Computed values

[HSE06+D3] zirconium molybdate [P-3m1, trigonal]: atomic volume = 16.4 Å³ per atom [experiment: ZrMo2O8 (C2/c): volume = 13.00 Å³/atom (diffraction)]
[revM06] AsGaIn2P2 [Pm, monoclinic], V_In^× (site 1 of 4), 24 atoms/cell (remark: doubtful: the moment doesn't fit the electron count, so bands are partly filled on this k-mesh): calculated widest band gap in the vicinity of the Fermi level = 0.365 eV, calculated E_LUMO − E_HOMO = 0.000 eV, total spin magnetic moment of the cell = 1.499 Bohr magnetons, max. atomic spin moment ms = 0.342 Bohr magnetons
[r2SCAN meta-GGA] Ca4Co8Ga11Ge [Imm2, orthorhombic]: a-axis length = 9.731 Å, unit-cell parameter b = 10.42 Å, length of lattice vector c = 7.587 Å
[HSE06 hybrid DFT] Cu3Pt2 [C2/m, monoclinic], Co_Pt, 1/12 substitution: DOS within ~0.4 eV of EF = 0.313 states/eV per atom, spin polarisation of the electronic states near the Fermi level = -1.74 %, total spin magnetic moment of the cell = 2.858 Bohr magnetons, max. atomic spin moment ms = 2.513 Bohr magnetons
[DFT-LDA] AgAl5Ni4 [P4/mmm, tetragonal], (110) facet, 8.1 Å thick layer: DOS within ~0.2 eV of EF = 0.459 states/eV per atom
[HSE06 hybrid DFT] Hf3In3Rh2 [P31m, trigonal], Sn_In, 1/18 substitution: DOS within ~0.4 eV of EF = 0.333 states/eV per atom
[DFT (PBEsol)] HgS4Zn3 [Pm, monoclinic], Se_S (site 3 of 4), 1/16 substitution: calculated widest band gap in the vicinity of the Fermi level = 1.076 eV, calculated E_LUMO − E_HOMO = 1.076 eV
[HSE06 hybrid DFT] gallium vanadate [C2/m, monoclinic], (001) facet, 18.6 Å thick layer: calculated direct band gap = 3.775 eV
[EV93] Al2Te2BrI [P1]: directionally averaged hole effective mass (harmonic mean) = 0.789 mₑ
[r2SCAN meta-GGA] V2Mo3Cr4 [P-3m1], (10-10) surface, 10.9 Å film: mean nearest-neighbor separation = 2.451 Å, slab thickness between the outermost nuclei = 9.568 Å, minimum nearest-neighbour distance = 2.266 Å
[HSE03] InO3Rh perovskite, (001) facet, 7.9 Å thick layer: valence band maximum below the vacuum level = 5.85 eV
[HSE06 hybrid DFT] Cu7Rh [Fm-3m, cubic], Cu_Rh^×, 32 atoms/cell: DOS within ~0.4 eV of EF = 0.246 states/eV per atom
[DFT-LDA] Fe4Si2Zr [P42/mnm, tetragonal]: magnetic moment per atom = 0.40 μB/atom
[DFT (PBEsol)] Au2CuLa2Pt3 [Cm, monoclinic]: calculated energy gap = 0.00 eV
[HSEsol] RbCuO2 [C2/c]: calculated energy gap = 3.03 eV
[DFT (PBEsol)] Sr2PbB3P3O15 [C2] (remark: doubtful): directionally averaged hole effective mass (harmonic mean) = 1.631 mₑ